When a sheet of Zr2HfSeS5 is calculated with DFT (PBEsol), the ionization potential is 6.2 eV. When Sn3Te2 [P21/m] is calculated with DFT (PBE), the E_form is -0.1 eV atom⁻¹. We ran DFT (PBEsol) on Pb4Ga2NbVO12 [I4/mmm] (remark: doubtful: the cell and its end members may not have kept one structure) and found that its energy relative to the composition-weighted average of Pb2GaNbO6 and Pb2GaVO6 in their P4/mmm forms is -0.353 meV per atom. We ran DFT (PBEsol) on the (11-20) surface of PbSiC2 [R3m] (10.2 Å film) and found that its specific surface energy is 0.4 J m-2. When hcp Co [P63/mmc] is calculated with DFT (PBE), the density of electronic states g(E) within roughly 0.2 eV on either side of the Fermi level is 0.841 states/eV per atom, the average Fermi velocity is 3.791 10⁵ m/s, the spin polarization near the Fermi level is -62.53 % and the largest on-site spin moment is 1.574 μB. As measured, it has an ordered moment of 1.71 μB (powder, for Co). We ran DFT (r2SCAN) on a (001) slab of VZrP [Pnma] (thickness t = 3.9 Å) and found that its work function is 3.9 eV. When a sheet of 2H ε-gallium(II) selenide (number of layers: 4) is calculated with DFT (r2SCAN), the electron affinity is 3.9 eV. Experimentally, GaSe (phase not stated) has an electron affinity of 3.35 eV. When CoFeLi2O4 [R-3m] is calculated with DFT (r2SCAN), the largest on-site spin moment is 3.850 μB. When a (100) slab of GaIn4PAs4 [I-4m2] (thickness t = 8.4 Å) is calculated with AM05, the ionization potential is 4.8 eV. We ran DFT (PBE) on a neutral O monovacancy (site 2 of 4) in Nb2SrLi2O7 [Cmcm] (periodic cell with 24 atoms) and found that its average nearest-neighbor outward relaxation at the defect site is 0.090 Å and its maximum displacement of a host atom from its unrelaxed position is 0.593 Å. When the (10-11) surface of BaCd2Sb2 [P-3m1] (7.3 Å film) is calculated with DFT (LDA), the theoretical smallest valence-to-conduction band gap at the same k-point is 0.948 eV. We ran hybrid DFT (HSE06) on a (0001) slab of SiSn [P-6m2] (d_slab = 21.1 Å, hydrogen termination) (remark: doubtful: differences from other cells or methods may come from unequal k-meshes, smearings or other settings) and found that its theoretical E_gap is 0.7 eV. When MoSi5C6 [Cm] is calculated with DFT (PBEsol), the density of electronic states g(E) within roughly 0.4 eV on either side of the Fermi level is 0.273 states/eV per atom. We ran MACE-MPA-0 (machine-learned potential) on the (100) surface of Pd2Ni3 [C2/m] (7.3 Å film) and found that its specific surface energy is 2.0 J m-2. We ran PET-OMAD-S (machine-learned potential) on a (100) slab of AlSb (aluminium antimonide) [I-4m2] (thickness t = 21.7 Å) and found that its specific surface energy is 0.5 J m-2. When LiNaS2 [C2/m] is calculated with HSE06@PBE, the theoretical E_gap is 2.5 eV. We ran PET-OMat-S (machine-learned potential) on a neutral W monovacancy (site 3 of 4) in W4VGe3Si7 [Cm] (vs. pure elements, 30 atoms/cell) and found that its E_form is 3.3 eV. When MoLiC2 [R-3m] is calculated with r2SCAN+rVV10, the density of electronic states g(E) within roughly 0.2 eV on either side of the Fermi level is 0.333 states/eV per atom and the average Fermi velocity is 4.624 10⁵ m/s. When a neutral N vacancy in GaScN2 [P-4m2] (32-atom cell) is calculated with DFT (PBE) (remark: doubtful: the moment doesn't fit the electron count, so bands are partly filled on this k-mesh), the total spin moment ms of the cell is 0.778 μB and the largest on-site spin moment is 0.041 μB. We ran DFT (r2SCAN) on a neutral In monovacancy (site 3 of 3) in In7Te10 [R32] (periodic cell with 34 atoms) and found that its largest on-site spin moment is 0.110 μB. When the (100) surface of LaRhGe3 [I4mm] (8.8 Å film) is calculated with MS2 (remark: doubtful: it includes the strain energy of another functional's geometry), the specific surface energy is 1.2 J m-2. When Na2ClBr [R-3m] is calculated with DFT (PBEsol) (remark: doubtful: it includes the strain energy of another functional's geometry), the E_form is -1.8 eV atom⁻¹. We ran DFT (PBEsol) on the (110) surface of NaHS [P21/m] (8.7 Å film) and found that its specific surface energy is 0.2 J m-2. We ran DFT (r2SCAN) on the (11-20) surface of Ga2NP [P3m1] (5.3 Å film) and found that its specific surface energy is 0.7 J m-2. We ran DFT (PBEsol) on InBAl2P4 [Pmm2] and found that its lattice parameter a is 3.709 Å, its b-axis lattice constant is 7.600 Å, its c-axis lattice parameter is 5.364 Å, its D_calc is 3.333 g/cm^3, its average nearest-neighbor distance is 2.197 Å and its average distance from P to the nearest atom is 2.108 Å. We ran DFT (r2SCAN) on HgMgLi2 [P4/mmm] and found that its Debye temperature from elastic constants is 237.8 K. When ZrGeSi2N4O2 [P1] is calculated with MACE-MPA-0 (machine-learned potential), the E_form is -1.4 eV atom⁻¹. We ran DFT (LDA) on ZnZr2Cu3 [P-3m1] (remark: doubtful: it includes the strain energy of another functional's geometry) and found that its energy relative to the composition-weighted average of CuZr and CuZn in their Pm-3m forms is -57.34 meV per atom. When F replacing O (1-fold site) in CuPb2TeO6 [I4/m] (1 of 30 replaced) is calculated with r2SCAN+rVV10, the total spin moment ms of the cell is 4 μB and the largest on-site spin moment is 0.654 μB. When In4Ga2PSb5 [P3m1] is calculated with DFT (PBE), the theoretical E_gap is 0.0 eV. When the (110) surface of half-Heusler ScAuSn [F-43m] (6.9 Å film) is calculated with hybrid DFT (HSE06), the work function is 4.4 eV. We ran r2SCAN+rVV10 on the (100) surface of KLaTiO4 [P4/nmm] (5.7 Å film) and found that its electron affinity is 1.7 eV.